BaS3 (space group P-421m) by r²SCAN+rVV10 -> mean atomic volume 24.6 Å3/atom; vs experiment: BaS3 (P21212): volume 24.16 Å³/atom (diffraction)
LaHg2 (11-22) (space group P6/mmm) by r²SCAN+rVV10 -> surface energy σ 0.98 J/m^2
monoclinic WO3 (space group P21/c) by r²SCAN+U -> magnetic moment 0.00 Bohr magnetons per atom
CaCu(SeO3)2 (space group C2/c) by r²SCAN+U -> calculated Eg^dir 2.37 eV
Ag2ZnSnTe3Se (space group Cm) by PBEsol -> shear modulus μ 15 GPa, elastic modulus (E) 41 GPa
perovskite YScO3 by PBE0 -> calculated band gap Eg 7.13 eV; vs experiment: YScO3 (phase not stated): band gap 5.8 eV (film, co-sputtered on Ge)
CaPo (space group Fm-3m) by DD-RSH-CAM with spin-orbit coupling -> calculated band gap Eg 1.55 eV
AgAlSeS (space group Cc) by BSE on r²SCAN -> X-ray linear dichroism (XLD) at the sulfur K edge 0.09 Mb, BSE core-exciton binding energy of the first S K-edge peak -1.0 eV
PrAl3(BO3)4 (space group R32) by Boltzmann equation in r²SCAN -> off-diagonal fraction κOD/κL at room temperature (BTE, r2SCAN) 5.31 %, anisotropy factor κ_lat(max)/κ_lat(min) at room temperature from the BTE with the r2SCAN meta-GGA 1.06, r2SCAN BTE phonon thermal conductivity κph in the direction of poorest heat conduction at room temperature 10.12 W/m·K, average phonon linewidth-to-frequency ratio at room temperature from the Boltzmann transport equation with r2SCAN 1.03 %, average lattice thermal conductivity at room temperature (r2SCAN) 10.5 W/m·K
CuZn2GaSe4 (space group I-4) by HSE06 -> calculated Eg^dir 1.68 eV
Cs12Rb3Au4 (space group Im-3m) by r²SCAN -> density ρ 2.78 g/cm³, energy above the convex hull of competing phases 44 meV/atom, E_coh 1.39 eV/atom, Fermi-level density of states 1.34 per eV per atom
NaGd2Te3 (space group Immm) by r²SCAN -> calculated band gap Eg 0.00 eV